vdW-DF2 run on Cs2PdSe8 in I4_1/acd, #142 finished: E_f = -0.52 eV per atom
DFT-PBE run on MgNb2O6 in Pbcn finished: E_f = -2.73 eV per atom; vs experiment: formation enthalpy -2576 kJ/mol, or -2.966 eV/atom (powder, DSC heat of reaction of MgO with Nb2O5)
r²SCAN-L run on gold(I) iodide in P4_2/ncm, #138 finished: E_f = -0.09 eV per atom; vs experiment: formation enthalpy 0 eV/atom (298 K)
optB88-vdW run on Ba2CuTeO6 in C2/m, #12 finished: E_f = -2.01 eV per atom
SCAN run on jeppeite (potassium hexatitanate) finished: E_f = -3.25 eV per atom
HSEsol run on Pd2In3 in P-3m1, #164 finished: E_f = -0.67 eV per atom; vs experiment: formation enthalpy -276.2 kJ/mol (powder, 320 K, liquid-tin solution calorimetry)
revTPSS run on Cu3Au-type PtCu3 finished: E_f = -0.13 eV per atom; vs experiment: formation enthalpy -43.2 kJ/mol
HSE06, corrected for spin-orbit coupling run on thallium gallium telluride in I4/mcm, #140 finished: E_f = -0.42 eV per atom